Computed values

formula & symmetry & case & functional & remark & highest zone-center phonon frequency [cm-1] & experiment \\
\hline
Mo$_2$N & #162 & - & PET-OMat-S (machine-learned potential) & without LO-TO splitting & 567 & - \\
SrRu$_2$Si$_2$ & #139 & - & HSE03 & without LO-TO splitting & 405 & - \\
MgPb$_3$S$_2$Se$_2$ & #25 & - & PET-OMAD-S (machine-learned potential) & without LO-TO splitting & 204 & - \\
Ga$_3$BNSb$_3$ & #38 & - & vdW-DF2 & without LO-TO splitting & 538 & - \\
Au$_2$GeTe$_3$ & #44 & - & PBEsol & without LO-TO splitting & 204 & - \\
GaAl$_3$B$_2$Sb$_6$ & #156 & - & PBEsol & without LO-TO splitting & 567 & - \\
Cd$_5$SSe$_3$Te & #160 & -1.2% uniaxial strain along [11-20] & PET-MAD-S 1.6 (machine-learned potential) & without LO-TO splitting & 273 & - \\
3R-WS$_2$ & - & -0.8% uniaxial strain along [1-100] & HSE06+D3 & without LO-TO splitting & 459 & unstrained WS2 (P63/mmc): highest zone-centre phonon = 438.3 cm⁻¹ (powder, 300 K, infrared reflectance) \\
Mg2Zn3S4Te & R3m & - & r2SCAN & without LO-TO splitting & 402 & - \\
BaAu$_2$Ga$_2$ & #139 & +1.5% uniaxial strain along [001] & PET-OMat-S (machine-learned potential) & without LO-TO splitting & 146 & - \\
Co$_7$In & #225 & on the lattice of Rh7In & PET-OMat-S (machine-learned potential) & without LO-TO splitting & 192 & - \\
YAgSn$_2$S$_4$ & #10 & - & PET-OMat-S (machine-learned potential) & without LO-TO splitting & 280 & - \\